crystal  symmetry  system  theory  remark  work function [eV]  experiment
AlB2-type NbB2  P6/mmm  (11-20) surface, 10.8 Å film  GGA-PBEsol  -  4.87  NbB2 (P6/mmm): work function 4.03 eV (extrapolated to 0 K from linear high-temperature dependence)
TaWS4  Cm  atomically thin sheet, 2 layers  GGA-PBE  -  5.65  -
MoPBr  P63mc  sheet, 3 layers  LDA  doubtful  5.85  -
Cr2TiS4(001)  C2/m  15.8 Å film  r²SCAN  doubtful  4.79  -
B2 nickel monoaluminide(110)  -  6.1 Å film  GGA-PBE  -  4.63  work function 4.8 eV (single crystal, (110) face)
Ru  -  (0001) film, about 9 Å thick, with Pd for the outermost Ru  PBEsol+SOC  -  5.18  -
BiSbSe2Te  -  Pb substituting for Sb in a sheet, 1 in 7  r²SCAN  doubtful  5.25  -
NbWSe4  Cm  atomically thin sheet, 2 layers  rev-vdW-DF2  -  5.63  -
Ta3GeSi5  -  (001) film, about 13 Å thick ({0001} on the underlying hexagonal axes), with Sn for the outermost Si  GGA-PBE  -  4.16  -
Janus PtSSe  -  atomically thin sheet, 3 layers  GGA-PBEsol  doubtful  5.44  -
ordered Zr0.25Ti1.75N(010)  Amm2  3.5 Å film  r²SCAN  -  3.74  -
titanium nitride (TiN)  -  (001) surface plane, 4.3 Å film  PBE+rVV10L  -  2.74  TiN (Fm-3m): work function 3.74 eV
TaNbP2  Imm2  (010) surface, 6.6 Å film  HSE  doubtful: the k-mesh, or the interpolation on it, may be too coarse  4.95  -
Pb2STe  R-3m  (11-20) surface, 6.5 Å film  GGA-PBEsol  -  4.40  -
niobium phosphide (NbP)  I41md  (110) surface plane, 3.5 Å film  r²SCAN  -  4.28  -
α-Sr2VO4  I4/mmm  (001) surface, 18.9 Å film  r2SCAN+rVV10  -  2.01  -
GaSbP6  R3m  (11-20) surface, 18.2 Å film  LDA  -  5.01  -
NiAl2(001)  Immm  8.0 Å film  LDA  -  4.07  -
Li2AgPb  -  (110)-oriented slab, about 9 Å thick, with Mg for the outermost Pb  GGA-PBEsol  -  3.69  -
ZrCrCN(11-20)  P3m1  7.6 Å film  GGA-PBEsol  -  3.19  -
PtPdTe4  P21/c  (010) surface, 9.9 Å film  HSE03  -  4.63  -
gold (Au)  -  (111) surface plane, 11.8 Å film  GGA-PBEsol  -  5.33  work function 5.31 eV ((111) face)
MoMn(100)  Cmmm  6.2 Å film  GGA-PBE  -  3.86  -
Ti2MoSi6(001)  C222  6.5 Å film  r²SCAN  -  3.63  -
InGaBi2  P-4m2  (001) surface, 4.8 Å film  PBE+D3(BJ)  -  4.61  -
NbWMo(11-20)  P3m1  6.7 Å film  r²SCAN  -  4.68  -
B1 zirconium nitride(001)  -  9.1 Å film  GGA-PBEsol  -  2.20  ZrN (Fm-3m): work function 3.9 eV
AlNbTe4  -  atomically thin sheet  LDA  -  5.14  -
ε-Ti2N  P42/mnm  (001) surface, 6.0 Å film  r²SCAN  -  3.10  -
ordered FePS1.5Se1.5  Cm  atomically thin sheet, 2 layers  LDA  doubtful  5.17  -
YCI  -  neutral missing iodine atom in a sheet, 24-atom cell  GGA-PBE  doubtful  4.51  -
Ti3Te2SSe3  -  sheet  LDA  doubtful  5.23  -